rVV10 gives hexagonal C1 Cr2 Ga1 (P63/mmc) a bulk modulus of 164 GPa. Experiment gives C1 Cr2 Ga1 (P63/mmc) a bulk modulus of 188 GPa (MAX phase).

DFT (r2SCAN) gives hexagonal B2 Ho1 (P6/mmm) a volume of 12 Å³/atom. Experimentally, it has a volume of 11.85 Å³/atom (diffraction).

G₀W₀@r²SCAN, plus r²SCAN's shift by spin-orbit coupling gives monoclinic Bi1 Ge1 Rb1 S4 (P21/c) (using the r2SCAN-rVV10 relaxed structure) a theoretical band gap of 2.6 eV. In the lab, Bi1 Ge1 Rb1 S4 (monoclinic) shows a band gap of 2.23 eV.

RPBE predicts that beta-FeSO4 has a formation energy of -1.1 eV/atom. Experimentally, FeSO4 (phase not stated) has a formation enthalpy of -928.4 kJ/mol (298 K).

DFT-PBEsol predicts that trirutile CoSb2O6 has a longitudinal speed of sound of 6.81 km/s, a transverse speed of sound of 3.67 km/s and a Debye temperature of 532 K.

hybrid DFT (HSE06) gives monoclinic P2 Se5 (P21/c) a lattice constant a of 7.198 Å, a lattice constant b of 22.371 Å, a lattice constant c of 6.329 Å and a cell angle β of 115.12 degrees.

LC-ωPBE gives CsNbB2O6 (Pmn21) (on the r2SCAN structure) a theoretical band gap of 10.3 eV.

an optimally tuned hybrid with spin-orbit coupling gives zinc-blende GaP (F-43m) (on the r2SCAN structure) a theoretical least direct gap of 2.79 eV. In experiments on it, the smallest direct gap is 2.78 eV (298 K, at zone centre).

vdW-DF3-opt2 predicts that honeycomb Li2IrO3 (remark: without LO-TO splitting) has a highest zone-center phonon frequency of 598 cm-1. In experiments on it, the highest zone-centre phonon is 640 cm⁻¹ (powder, micro-Raman).

DFT (LDA) predicts that orthorhombic Fe1 Na1 O2 (Pna21) (remark: in its own antiferromagnetic order) has a net magnetic moment of 0.0 μB/atom. As measured, Fe1 Na1 O2 (R-3m) has a saturation moment per atom of 1.25 μB (in a saturating field, pulsed-field magnetization to 25 T).

DD-r²SCANH with spin-orbit coupling gives BaLa2In2S7 (Pbam) (on the r2SCAN structure) a theoretical band gap of 2.6 eV.

QSGW gives cubic diamond (C) (at the r2SCAN geometry) a theoretical band gap of 6.2 eV. In the lab, it shows a band gap of 5.4 eV (diamond, 0 K).